Task: estimate the PBE result for reidite (ZrSiO4) (I4_1/a) (-1% biaxial strain parallel to (001)).
Answer: strain normal to the (001) plane 0.974 %

Task: estimate the PET-OMat-S (machine-learned potential) result for Ni9Pt2Mn (P4/mmm).
Answer: shear modulus (Hill average) 86.53 GPa, Young's modulus (Hill average) 225.6 GPa, elastic constant C11 263.5 GPa, elastic constant C12 157.5 GPa, elastic constant C13 154.4 GPa and elastic constant C33 260.7 GPa

Task: estimate the r²SCAN result for Au2PdInSn4 (Pmn21) (at 0.5 GPa).
Answer: theoretical band gap 0.00 eV

Q: What does LDA give for Ni2CoMnB2 (Fmm2)?
A: The net moment is 0.41 μB/atom.

Q: What does PET-OMAD-S (machine-learned potential) give for Cd2BeS2Se (P3m1)?
A: The energy of formation is -0.62 eV/atom.

Task: estimate the LDA result for AlGaTi2 (P4/mmm) (+0.75% biaxial strain parallel to (001)).
Answer: lowest optical phonon at the zone centre (negative if imaginary) 158.7 cm⁻¹

Q: What does HSE06 give for SnHf2Ba3O9 (P4/mmm)?
A: The theoretical band gap is 3.77 eV.

Task: estimate the PBE result for GaTa (P4/mmm).
Answer: density 12.47 g/cm³, mean distance to the nearest neighbour 2.845 Å, lattice constant a 2.845 Å, lattice constant c 4.124 Å and mean distance from the Ta site to its 12 nearest neighbours 2.869 Å

Task: estimate the PBE+D3(BJ) result for GaSbI (P-3m1).
Answer: lattice constant a 4.236 Å, lattice constant c 11.17 Å, density 6.092 g/cm³ and mean distance to the nearest neighbour 2.922 Å

Task: estimate the PBEsol result for FeCuH4 (Cmmm).
Answer: density 5.050 g/cm³, mean distance to the nearest neighbour 1.661 Å, lattice constant a 5.588 Å, lattice constant b 5.901 Å, lattice constant c 2.461 Å and mean distance from the H site to its 3 nearest neighbours 1.695 Å

Q: What does PBE give for GaIn2As3 (Imm2) (+1% biaxial strain parallel to (001))?
A: The lattice constant a is 4.309 Å, the lattice constant b is 12.93 Å, the lattice constant c is 5.981 Å, the density is 5.223 g/cm³, the mean distance to the nearest neighbour is 2.567 Å and the shortest distance from As to its first shell of neighbours is 2.507 Å.

Q: What does r²SCAN give for TlTe (I4/mcm) (remark: doubtful)?
A: The density of states within about 0.4 eV of the Fermi level is 0.224 states/eV per atom.

Task: estimate the PBE result for ZnLiC12 (P6/mmm) (-1.6% biaxial strain parallel to (11-20)).
Answer: lattice constant a 4.248 Å, lattice constant c 11.60 Å, density 1.964 g/cm³, mean distance to the nearest neighbour 1.682 Å, shortest distance from C to its first shell of neighbours 1.419 Å and longest distance from C to its first shell of neighbours 1.429 Å

Task: estimate the r²SCAN result for Ru2CaPbO6 (I-42m).
Answer: net moment 0.40 μB/atom

Q: What does CHGNet 0.3.0 (machine-learned potential) give for Mo5Nb2 (Fmmm) (+2% uniaxial deformation along [100])?
A: The energy relative to the unstrained cell is 2.274 meV/atom and the uniaxial stress, positive in tension is 2.136 GPa.

Q: What does PET-OMAD-S (machine-learned potential) give for RbKFBr (Pmmm) (pressurized to 2 GPa)?
A: The volume is 24.4 Å³/atom.

Q: What does PBE give for Sc2PI3 (P4/mmm)?
A: The density of states within about 0.2 eV of the Fermi level is 0.456 states/eV per atom, the shear modulus (Hill average) is 26.98 GPa, the Young's modulus (Hill average) is 67.50 GPa, the elastic constant C11 is 98.53 GPa, the elastic constant C12 is 23.93 GPa and the elastic constant C13 is 9.33 GPa.

Task: estimate the PBEsol result for WTa3C4 (C2/c) (remark: doubtful: it includes the strain energy of another functional's geometry).
Answer: energy relative to the C2/m order with 42% unlike pairs -0.686 meV/atom

Task: estimate the rev-vdW-DF2 result for GaBNAs (P3m1).
Answer: energy of formation -0.32 eV/atom

Task: estimate the WC result for TiVO4 (I-4m2).
Answer: net moment 0.16 μB/atom

Q: What does PBE+U give for Nb2HfFeO8 (P2)?
A: The energy of formation is -3.05 eV/atom.

Task: estimate the PBE result for La5Ge3 (P6_3/mcm).
Answer: density 6.177 g/cm³, mean distance to the nearest neighbour 3.149 Å, lattice constant a 9.034 Å, lattice constant c 6.941 Å and mean distance from the Ge site to its 11 nearest neighbours 3.450 Å
In the lab, it shows a = 8.958, c = 6.795 Å (Mn5Si3 type, x-ray diffraction).

Task: estimate the PET-OMat-S (machine-learned potential) result for PbCu2GeSe4 (I-4) (remark: without LO-TO splitting).
Answer: top optical phonon 220 cm-1

Q: What does r²SCAN give for Al2InSc2N5 (Immm) (+3% uniaxial deformation along [100])?
A: The lattice constant a is 3.187 Å, the lattice constant b is 4.385 Å, the lattice constant c is 15.41 Å, the density is 5.069 g/cm³, the mean distance to the nearest neighbour is 2.145 Å and the shortest distance from Sc to its first shell of neighbours is 2.159 Å.

Task: estimate the MACE-MPA-0 (machine-learned potential) result for CoInCu (P3m1).
Answer: bulk modulus 98 GPa

Task: estimate the optB88-vdW result for PbGe3S2Se2 (Imm2) (remark: without LO-TO splitting).
Answer: top optical phonon 243 cm-1

Task: estimate the MS2 result for Zr2HfCo6Si6 (C2/m).
Answer: density of states within about 0.4 eV of the Fermi level 0.427 states/eV per atom

Task: estimate the PBE+U result for Mn3InGaO6 (Cm).
Answer: theoretical gap between filled and empty bands at the mesh's k-points, which can be wider than the band gap (0 if under 0.1 eV) 0.54 eV

Task: estimate the r²SCAN result for Zn2HgCdSe4 (P3m1) (P3m1 configuration, 10% heteroatomic pairs).
Answer: theoretical band gap 0.56 eV

Q: What does PBE give for rock-salt ZrN (Fm-3m) (-1.6% uniaxial deformation along [001])?
A: The density of states within about 0.2 eV of the Fermi level is 0.330 states/eV per atom, the mean Fermi velocity is 10.14 10⁵ m/s, the energy relative to the unstrained cell is 5.165 meV/atom and the uniaxial stress, positive in tension is -8.398 GPa.

Q: What does GW (G₀W₀@PBE) give for AlGaO3 (R3m)?
A: The theoretical smallest direct gap is 3.872 eV.
When AlGaO3 (alloy, R-3c) is measured, the band gap is 6.45 eV (film, XPS energy-loss onset).

Q: What does PW91 give for NbSi3C2Ge2 (P3m1) (pressurized to 4 GPa)?
A: The density of states within about 0.4 eV of the Fermi level is 0.370 states/eV per atom.